DFT results

According to r2SCAN+SOC, WVCN (P3m1) (ε_[11-20] = +0.8%, uniaxial) has a volume of 10 Å³/atom.

According to HSE06, HgMg6Se3Te4 (R3m) has a volume of 31 Å³/atom.

According to rVV10, Pt5S3Se5Te2 (P3m1) (under biaxial strain of -1% in the (0001) plane) has a volume of 22 Å³/atom.

At the PBEsol level, La3RuZn2 (P4/mmm) (-1.6% biaxial strain in the (001) plane) shows a volume of 24 Å³/atom.

At the r2SCAN+D3(BJ) level, C6Br4O6Ru2 (C2/m) (at 2 GPa) shows a volume of 17 Å³/atom.

At the r2SCAN+SOC level, AgCuCaBa (Amm2) shows a volume of 30 Å³/atom.

According to LDA, InPd2 (Fd-3m) has a volume of 17 Å³/atom.

According to LDA, Ni2In-type magnesium stannide has a volume of 23 Å³/atom. In the lab, Mg2Sn (Fm-3m) shows a volume of 25.80 Å³/atom (diffraction).

At the PET-OMat-S (machine-learned potential) level, Ga7NP6 (R3m) shows a volume of 20 Å³/atom.

According to SOGGA11, Zr2Y2GeSi (P4mm) has a volume of 24 Å³/atom.

At the r2SCAN+D3(BJ) level, TaOI2 (C2/m) shows a volume of 27 Å³/atom. In the lab, TaOI2 (C2/m) shows a volume of 26.61 Å³/atom (293 K, diffraction).

At the MACE-MPA-0 (machine-learned potential) level, SrBa2S3 (Immm) shows a volume of 32 Å³/atom.

According to SG4, ZnMgBa6Se8 (R32) has a volume of 32 Å³/atom.

At the PET-MAD-S 1.6 (machine-learned potential) level, HgCd7Se8 (P3m1) shows a volume of 29 Å³/atom.

According to r2SCAN+rVV10, Ta6CSb (R-3) has a volume of 17 Å³/atom.

At the GFN1-xTB (tight binding) level, Pd7Ti (I4/mmm) shows a volume of 15 Å³/atom.